Calculated properties

r2SCAN run on chalcopyrite ZnSnAs2 finished: volume per atom = 25.3 Å^3/atom [experiment: volume 25.04 Å³/atom (diffraction)]
LDA run on ScCo2AlGa (space group Cmmm, orthorhombic), 1 + 1 superlattice finished: density of states N(E) averaged over approximately EF ± 0.4 eV = 0.732 states/eV per atom